{"compound": "FePt2Mn", "space_group": "#12", "method": "DFT-HSE06", "remark": "doubtful: the cell isn't fully relaxed", "average volume per atom [A^3/atom]": 14.9}
{"compound": "Tl3TaS4", "space_group": "I-43m", "method": "DFT-PBEsol", "average volume per atom [A^3/atom]": 27.4, "measured": "volume 28.20 Å³/atom (diffraction)"}
{"compound": "NiCuIn", "space_group": "F-43m", "method": "PET-OMat-S (machine-learned potential)", "average volume per atom [A^3/atom]": 16.8}
{"compound": "SrMgAsH", "space_group": "#156", "method": "DFT-r2SCAN", "average volume per atom [A^3/atom]": 20.3}
{"compound": "Si5C", "space_group": "#119", "system": "2.5 GPa", "method": "GFN1-xTB (tight binding)", "average volume per atom [A^3/atom]": 17.5}
{"compound": "Ta2NbMo3", "space_group": "R-3m", "method": "DFT-PBEsol", "average volume per atom [A^3/atom]": 17.0}
{"compound": "Pb2Mg2STe2Se", "space_group": "#38", "method": "DFT-PBEsol", "average volume per atom [A^3/atom]": 28.5}
{"compound": "Hg4Se3Te", "space_group": "#38", "method": "DFT-HSE06", "average volume per atom [A^3/atom]": 30.9}
{"compound": "Zn4SSe3", "space_group": "#156", "method": "DFT-r2SCAN", "average volume per atom [A^3/atom]": 21.9}
{"compound": "PS", "space_group": "C2/c", "system": "at 4 GPa", "method": "rVV10", "average volume per atom [A^3/atom]": 20.0, "measured": "PS (C2/c) at ambient pressure: volume 23.57 Å³/atom (diffraction)"}
{"compound": "face-centered cubic gold", "method": "DFT-PBEsol", "average volume per atom [A^3/atom]": 17.0, "measured": "volume 16.96 Å³/atom (diffraction)"}
{"compound": "CdZn4Te5", "space_group": "#44", "method": "DFT-r2SCAN", "average volume per atom [A^3/atom]": 29.8}
{"compound": "Rb3SeO4F", "space_group": "#215", "method": "DFT-PBEsol", "average volume per atom [A^3/atom]": 21.1}
{"compound": "RbFeF6", "space_group": "#166", "method": "B3LYP", "average volume per atom [A^3/atom]": 16.6}
{"compound": "Mg6PtAg", "space_group": "I4/mmm", "method": "BLYP", "average volume per atom [A^3/atom]": 20.1}
{"compound": "RbCsY2Se4", "space_group": "#187", "method": "TM", "average volume per atom [A^3/atom]": 30.8}